DFT results

- ordered Cd₀.₅Zn₀.₅Te [R3m]: GW (G₀W₀@r²SCAN) calculated band gap 1.83 eV
- OsPdBi [F-43m]: r²SCAN-L E_form 0.76 eV/atom
- titania (TiO₂) [P3₂21]: rSCAN (remark: doubtful: it includes the strain energy of another functional's geometry) E_form -3.23 eV/atom; vs observed: TiO2 (phase not stated): formation enthalpy = -912 kJ/mol (298 K)
- ZrW2S5Se [Cm], at 6 GPa: DFT-LDA atomic volume 17.0 Å³/atom
- Al3As2Sb [P3m1]: PET-OMAD-S (machine-learned potential) atomic volume 24.9 Å³/atom
- Nb₂TiMo₄ [R3m]: GGA-PBEsol K0 224 GPa
- beryllium dihydride (BeH₂) [I-42d], uniaxially strained by -2.4% along [100]: r²SCAN strain energy per atom 1.048 meV/atom, uniaxial stress (+ tensile, − compressive) -1.432 GPa
- ordered LaIn₀.₅Al₀.₅ [Fm-3m]: SevenNet-0 (machine-learned potential) shear modulus (VRH average) 7.66 GPa, E_Hill 21.79 GPa, C11 50.04 GPa, C12 45.90 GPa, C44 16.85 GPa, isotropic Poisson ratio (VRH) 0.423
- MgInGaO₄ [R3m], -3% (0001) biaxial strain: r²SCAN atomic volume 11.3 Å³/atom
- InAl₂NAs₂ [P3m1]: PET-OMAD-S (machine-learned potential) (remark: without LO-TO splitting) highest phonon wavenumber at q = 0 (without LO–TO splitting) 664 1/cm
- ordered Cd₀.₂₅Zn₀.₂₅Hg₀.₅Se₀.₇₅Te₀.₂₅ [Cm]: MS-B86bl (remark: doubtful: it includes the strain energy of another functional's geometry) mixing energy relative to CdZn₃Se₃Te and CdHg₃Se₃Te in the Cm structure 10.69 meV/atom
- V₂WIn [P4/mmm]: HISS shear modulus (VRH average) 97.67 GPa, E_Hill 244.3 GPa, C11 262.0 GPa, C12 122.6 GPa, C13 111.3 GPa, C33 257.4 GPa
- RbKSe [P4/nmm]: PET-OMat-S (machine-learned potential) min. optical phonon freq. at Γ (imag. as negative) 32.06 1/cm
- Na2InGaS4 [I-42m]: PET-MAD-S 1.6 (machine-learned potential) shear modulus (VRH average) 9.58 GPa, E_Hill 26.74 GPa, C11 51.23 GPa, C12 45.95 GPa, C13 30.23 GPa, C33 70.21 GPa
- ZrNbW₄ [F-43m]: GGA-PBEsol calculated band gap 0.00 eV
- W₂RhCuAl₈ [P312]: GGA-PBEsol mean density of states in a window of roughly ±0.4 eV centred on EF 0.510 states/eV per atom, shear modulus (VRH average) 59.40 GPa, E_Hill 157.3 GPa, C11 198.1 GPa, C12 121.7 GPa, C13 110.3 GPa
- V3Pb [Cmcm], on the lattice of Ti3Pb: GGA-PBEsol mean distance d_avg of the 12 nearest atoms from the V site 2.918 Å
- TiW2N3 [P63mc]: r²SCAN E_form -0.61 eV/atom
- Hf₃Se₂Te₄ [P-3m1]: rev-vdW-DF2 mean density of states in a window of roughly ±0.2 eV centred on EF 0.276 states/eV per atom
- YInSc2Al2N6 [Cm]: MACE-MPA-0 (machine-learned potential) polycrystalline shear wave velocity 4.463 km/s, Debye temperature derived from elastic moduli 657.3 K
- Ti₂WSi₂ [P4/mbm]: r²SCAN mean density of states in a window of roughly ±0.2 eV centred on EF 0.370 states/eV per atom
- Au₂Ga [P6₃/mmc]: PET-OMat-S (machine-learned potential) K0 81 GPa
- LiTiRhPb [F-43m], uniaxially strained by -0.5% along [001]: GGA-PBEsol calculated minimum direct band gap 1.388 eV
- BeAg₂SnS₄ [I-42m]: HSE (remark: without LO-TO splitting) highest phonon wavenumber at q = 0 (without LO–TO splitting) 547 1/cm
- CdV4GaC2 [P-6m2]: HSE atomic volume 12.3 Å³/atom
- NaLi₂MoF₆ [R-3], uniaxially strained by +3% along [0001]: r²SCAN maximum atom-resolved spin moment 2.001 μB, strain energy per atom 2.837 meV/atom, uniaxial stress (+ tensile, − compressive) 2.647 GPa
- cobalt(II) metaphosphate (CoP₂O₆) [P-31m]: r²SCAN+rVV10 (remark: not the ground state) E_form -2.00 eV/atom
- cobalt monosulfide (CoS) [P4/nmm]: r²SCAN net magnetic moment μ 0.27 μ_B/atom
- SnAs₃ [Pmm2]: vdW-DF3-opt2 atomic volume 23.2 Å³/atom
- Mg₆Ga₂N [Fm-3m]: r²SCAN+D3(BJ) E_form -0.35 eV/atom
- LaRuSn [P4/nmm]: GGA-PBEsol ρ(300 K) 96.6 μΩ-cm
- tellurantimony (antimony tritelluride), [1-100]–[11-20] shear strain: +3.6%: MACE-MPA-0+D3(BJ) (machine-learned potential) (remark: without LO-TO splitting) highest phonon wavenumber at q = 0 (without LO–TO splitting) 173 1/cm; vs observed: unstrained Sb2Te3 (rhombohedral, R-3m): highest zone-centre phonon = 165 cm⁻¹ (Raman spectroscopy)